Computed values

WMoS4 [P-6m2], at 0.5 GPa
functional: PBE+D3(BJ)
remark: without LO-TO splitting
ω_max(Γ): 469 cm-1

TiSiO4 [Cmmm]
functional: revPBE
remark: without LO-TO splitting
ω_max(Γ): 820 cm-1

trigonal AlBN₂ [P3m1], at 8 GPa
functional: AM05
remark: without LO-TO splitting
ω_max(Γ): 1048 cm-1

tetragonal MnFeCo [I4mm]
functional: MEAM (force field)
remark: without LO-TO splitting
ω_max(Γ): 247 cm-1

Mg2GeSiN4 [Pc]
functional: DFT (LDA)
remark: without LO-TO splitting
ω_max(Γ): 887 cm-1

trigonal CdMgSSe [P3m1]
functional: DFT-PBE
remark: without LO-TO splitting
ω_max(Γ): 321 cm-1

AgCuS [Cmcm]
functional: DFT-PBE
remark: without LO-TO splitting
ω_max(Γ): 304 cm-1

tausonite (strontium titanium trioxide), +2.4% biaxial strain in the (110) plane
functional: DFT-PBE
remark: without LO-TO splitting
ω_max(Γ): 503 cm-1
observed: unstrained SrTiO3 (cubic perovskite, Pm-3m): highest zone-centre phonon = 546 cm⁻¹ (earlier experimental reports)

tetragonal AgCu₂In [P4/mmm]
functional: DFT (LDA)
remark: without LO-TO splitting
ω_max(Γ): 198 cm-1

trigonal YAgOTe [P3m1]
functional: MACE-MPA-0 (machine-learned potential)
remark: doubtful: it relaxed to a cell whose proportions differ from the given one's by over 8%; without LO-TO splitting
ω_max(Γ): 311 cm-1

NbWS4, sheet, -1.5% biaxial strain in its plane
functional: PET-OMat-S (machine-learned potential)
remark: without LO-TO splitting
ω_max(Γ): 423 cm-1

LuF3 [P-3m1], +1.5% shear strain between [1-100] and [11-20]
functional: DFT-PBEsol
remark: without LO-TO splitting
ω_max(Γ): 450 cm-1
observed: unstrained LuF3 (Pnma): highest zone-centre phonon = 528 cm⁻¹ (295 K, polarized Raman)

SrSeS [Cc]
functional: PBE+D3(BJ)
remark: without LO-TO splitting
ω_max(Γ): 318 cm-1

trigonal CdZrCSe [P3m1], -2% uniaxial strain along [0001]
functional: SevenNet-l3i5 (machine-learned potential)
remark: without LO-TO splitting
ω_max(Γ): 666 cm-1

rhombohedral LiAlS₂ (lithium aluminum disulfide) [R3̄m]
functional: optB88-vdW
remark: without LO-TO splitting
ω_max(Γ): 474 cm-1

rhombohedral ordered Sn₀.₅Ge₀.₅S [R3̄m]
functional: PET-MAD-S 1.6 (machine-learned potential)
remark: without LO-TO splitting
ω_max(Γ): 224 cm-1

tetragonal SrN₂ (strontium pernitride) [I4/mmm]
functional: DFT-r2SCAN
remark: without LO-TO splitting
ω_max(Γ): 1583 cm-1

orthorhombic Ag₄CuNiIn₂ [Pmm2]
functional: MACE-MPA-0 (machine-learned potential)
remark: without LO-TO splitting
ω_max(Γ): 166 cm-1

monoclinic ZnTiO₃ (zinc metatitanate) [C2/m]
functional: DFT-PBEsol
remark: without LO-TO splitting
ω_max(Γ): 810 cm-1

fluorite-type gold dialuminide, +1.5% uniaxial strain along [001], other dimensions held
functional: EAM (force field)
remark: without LO-TO splitting
ω_max(Γ): 188 cm-1

tetragonal LiOH (anhydrous lithium hydroxide) [P4/nmm], -0.75% uniaxial strain along [100]
functional: PBE+D3(BJ)
remark: without LO-TO splitting
ω_max(Γ): 3783 cm-1
observed: unstrained LiOH (P4/nmm): highest zone-centre phonon = 3678 cm⁻¹ (powder, infrared absorption)

Ti2N2FBr, sheet, +1.5% biaxial strain in its plane
functional: DFT-PBEsol
remark: without LO-TO splitting
ω_max(Γ): 628 cm-1

orthorhombic LiH₂OCl [Cmcm], +1.5% biaxial strain in the (100) plane
functional: PET-OMat-S (machine-learned potential)
remark: without LO-TO splitting
ω_max(Γ): 3408 cm-1

tetragonal LaLuAl₂O₆ [I4̄2m]
functional: MACE-MPA-0 (machine-learned potential)
remark: without LO-TO splitting
ω_max(Γ): 748 cm-1

rhombohedral ordered In₀.₂₅Al₀.₇₅Sb [R3m]
functional: PET-OMAD-S (machine-learned potential)
remark: without LO-TO splitting
ω_max(Γ): 323 cm-1

zinc-blende GaP [F-43m], +2.4% biaxial strain in the (001) plane
functional: GFN1-xTB (tight binding)
remark: without LO-TO splitting
ω_max(Γ): 290 cm-1
observed: unstrained GaP (zinc blende, F-43m): highest zone-centre phonon = 367.3 cm⁻¹ (300 K, Raman scattering)

orthorhombic NaNO₂ (sodium nitrite) [Imm2], +1% uniaxial strain along [010]
functional: DFT-PBE
remark: without LO-TO splitting
ω_max(Γ): 1315 cm-1
observed: unstrained NaNO2 (Imm2): highest zone-centre phonon = 1327 cm⁻¹ (powder, Raman)

EuGe2-type barium silicide
functional: DFT-r2SCAN
remark: without LO-TO splitting
ω_max(Γ): 402 cm-1
observed: BaSi2 (orthorhombic, Pnma): highest zone-centre phonon = 486 cm⁻¹ (film, Raman microscopy)

WS₂ (tungsten(IV) sulfide), two-dimensional (2D) nanosheet
functional: Stillinger-Weber (force field)
remark: without LO-TO splitting
ω_max(Γ): 486 cm-1

half-Heusler HfNiSi, at 8 GPa
functional: DFT-PBE
remark: without LO-TO splitting
ω_max(Γ): 323 cm-1

trigonal Mg₃CdZn₂S₆ [P3m1]
functional: MACE-MPA-0+D3(BJ) (machine-learned potential)
remark: without LO-TO splitting
ω_max(Γ): 395 cm-1

Ta4MoC5 [R-3m]
functional: PET-MAD-S 1.6 (machine-learned potential)
remark: without LO-TO splitting
ω_max(Γ): 619 cm-1